DFT results

Compound; Symmetry; System; Theory; Remark; Result; experimental value
TiMoC; I-4m2; -; GGA-PBEsol; -; E_form -0.44 eV per atom; -
monoclinic ordered Hf₀.₆Zr₀.₄N; No. 12; -; GGA-PBE; -; "a-axis length 5.587 Å; b 3.227 Å; cell parameter along the c axis 13.35 Å"; -
GaSb; -; (110) surface, 8.8 Å thick film; HSE; -; electron affinity (EA) 3.82 eV; electron affinity = 4.06 eV (single crystal, (110) face, photoelectric threshold minus gap)
rhombohedral InGaAsBi; No. 160; -; PBEsol+D3(BJ); doubtful: it includes the strain energy of another functional's geometry; E_form 0.00 eV per atom; -
monoclinic GaAl₂N₃; No. 3; Hᵢ⁰, relative to the pure elements, supercell of 24 atoms; GGA-PBEsol; doubtful: it relaxed to a cell whose proportions differ from the given one's by over 8%; energy of formation 3.03 eV; -
trigonal CdHgZnS₃; No. 156; Cu_Zn, 1 in every 4, with +2% equibiaxial strain parallel to (0001) in the ordered crystal's frame; r²SCAN; doubtful: it includes the strain energy of another functional's geometry; substitution energy 1.89 eV; -
tetragonal ordered W₀.₇₅Mo₀.₂₅O₃; No. 99; Mo_W⁰ (site 3 of 3), relative to the pure elements, supercell of 32 atoms; LAK; doubtful: it includes the strain energy of another functional's geometry; energy of formation 0.85 eV; -
trigonal ordered Sc₀.₅Al₀.₅N; No. 156; (11-20) surface, 6.7 Å thick film; GGA-PBE; -; electron affinity (EA) 2.17 eV; -
beta-Si₃N₄; -; -; PET-MAD-S 1.6+D3(BJ) (machine-learned potential); -; cell volume per atom 10.3 Å^3/atom; volume = 10.39 Å³/atom (150 K, diffraction)
orthorhombic ordered CsSn₀.₅Ge₀.₅Br₂Cl; No. 47; -; PBE+D3; doubtful: the cell and its end members may not have kept one structure; formation energy referenced to the P4/mmm phases of Cs₂SnGeBr₆ and Cs₂SnGeCl₆ 10.08 meV atom⁻¹; -
CdI2-type SnSe₂; -; nanosheet, layer count 4; r²SCAN+D3(BJ); -; electron affinity (EA) 5.28 eV; SnSe2 (P-3m1): electron affinity = 5.18 eV (n-type)
orthorhombic Ti₂Ta₂NbVC₆; No. 38; -; LDA; doubtful: it includes the strain energy of another functional's geometry; E_form -0.72 eV per atom; -
orthorhombic ordered Zn₀.₅Hg₀.₅S₀.₇₅Se₀.₂₅; No. 25; -; HSE06@PBE; -; "calculated largest energy gap near the Fermi level 1.166 eV; calculated gap between the highest occupied and lowest unoccupied levels 1.166 eV"; -
rhombohedral KInS₂; No. 166; (11-20) surface, 7.9 Å thick film; PBE0@PBE; -; calculated band gap 4.11 eV; -
rhombohedral GeSb₂Te₄; No. 160; Sn_Sb (site 2 of 2), 1 in every 8 substituted; LDA; doubtful: it includes the strain energy of another functional's geometry; substitution energy -0.43 eV; -
orthorhombic ordered NiGe₀.₅Si₀.₅; No. 31; -; GGA-PBE; -; E_form -0.40 eV per atom; -